Computed values

GGA-PBEsol predicts that cubic AlLiIrZr (space group #216) (constrained to the ZrIrCuAl lattice) (remark: without LO-TO splitting) has a highest zone-center phonon frequency of 424 cm-1. r2SCAN meta-GGA gives tetragonal MgCa$_2$NSb (space group #123) (remark: without LO-TO splitting) a highest zone-center phonon frequency of 449 cm-1. Experiment gives unstrained VGdO4 (I41/a) a highest zone-centre phonon of 830 cm⁻¹ (Raman). GGA-PBEsol predicts that tetragonal VGdO$_4$ (space group #125) (-1% strain applied along the [110] axis) (remark: without LO-TO splitting) has a highest zone-center phonon frequency of 800 cm-1. SevenNet-l3i5 (machine-learned potential) gives cubic AlAg (space group #198) (remark: without LO-TO splitting) a highest zone-center phonon frequency of 232 cm-1. GGA-PBEsol gives tetragonal AlW$_4$Ge (space group #97) (remark: without LO-TO splitting) a highest zone-center phonon frequency of 476 cm-1. GGA-PBEsol predicts that SrPdCuGe2 (space group I-4m2, no. 119) (remark: without LO-TO splitting) has a highest zone-center phonon frequency of 215 cm-1. GGA-PBEsol predicts that tetragonal HfZrBa$_2$O$_6$ (space group #123) (remark: without LO-TO splitting) has a highest zone-center phonon frequency of 729 cm-1. GGA-PBEsol gives Ir2Cu2Ag (space group C2/m) (remark: doubtful: it relaxed to a cell whose proportions differ from the given one's by over 8%; without LO-TO splitting) a highest zone-center phonon frequency of 232 cm-1. GGA-PBEsol predicts that monoclinic Cu$_3$Ag$_2$Pt (space group #10) (constrained to the NiAg$_2$Cu$_3$ lattice) (remark: without LO-TO splitting) has a highest zone-center phonon frequency of 265 cm-1. r2SCAN meta-GGA gives monoclinic Bi$_2$Zn$_2$SrBa$_3$Sb$_2$ (space group #6) (remark: without LO-TO splitting) a highest zone-center phonon frequency of 187 cm-1. r2SCAN meta-GGA gives tetragonal PbGa$_4$ (space group #87) (remark: without LO-TO splitting) a highest zone-center phonon frequency of 156 cm-1. PET-OMAD-S (machine-learned potential) gives cubic In$_2$Ag (space group #225) (remark: without LO-TO splitting) a highest zone-center phonon frequency of 127 cm-1. SevenNet-0 (machine-learned potential) gives CdZrPbO5 (space group P-1) (remark: without LO-TO splitting) a highest zone-center phonon frequency of 641 cm-1. vdW-DF-cx gives L12 Pd$_3$Fe (remark: without LO-TO splitting) a highest zone-center phonon frequency of 241 cm-1. r2SCAN meta-GGA predicts that triclinic SnZnCu$_2$S$_3$Se (space group #1) (remark: without LO-TO splitting) has a highest zone-center phonon frequency of 333 cm-1. r2SCAN meta-GGA gives orthorhombic MgLi$_2$ (space group #63) (remark: without LO-TO splitting) a highest zone-center phonon frequency of 329 cm-1. GGA-PBEsol gives hexagonal AlAu$_2$Mg (space group #194) (remark: without LO-TO splitting) a highest zone-center phonon frequency of 288 cm-1. DFT-LDA predicts that trigonal SnMo$_2$S$_2$Se$_4$ (space group #156) (remark: without LO-TO splitting) has a highest zone-center phonon frequency of 375 cm-1. r²SCAN+D3(BJ)-ATM gives monoclinic ThLi$_2$Rb$_2$O$_4$ (space group #12) (ε$_{biax}$ = +2.25% in the (010) plane) (remark: without LO-TO splitting) a highest zone-center phonon frequency of 561 cm-1. r2SCAN meta-GGA gives Sr2ScTaO6 (space group P4/mmm) (on the lattice of Ba2ScTaO6) (remark: without LO-TO splitting) a highest zone-center phonon frequency of 794 cm-1. r2SCAN meta-GGA predicts that rhombohedral MgSe (space group #160) ([1$\bar{1}$00] axis strained by +1.6%, remaining dimensions unchanged) (remark: without LO-TO splitting) has a highest zone-center phonon frequency of 311 cm-1. HSE06 hybrid DFT gives tetragonal PdRh$_2$Si$_2$ (space group #127) (remark: without LO-TO splitting) a highest zone-center phonon frequency of 459 cm-1. PET-OMAD-S (machine-learned potential) predicts that TaNb2Hg6In3 (space group Cmmm) (on the lattice of TaNb2Au6In3) (remark: without LO-TO splitting) has a highest zone-center phonon frequency of 212 cm-1. GGA-PBEsol predicts that orthorhombic AlW$_3$Ta$_4$ (space group #47) (remark: without LO-TO splitting) has a highest zone-center phonon frequency of 329 cm-1.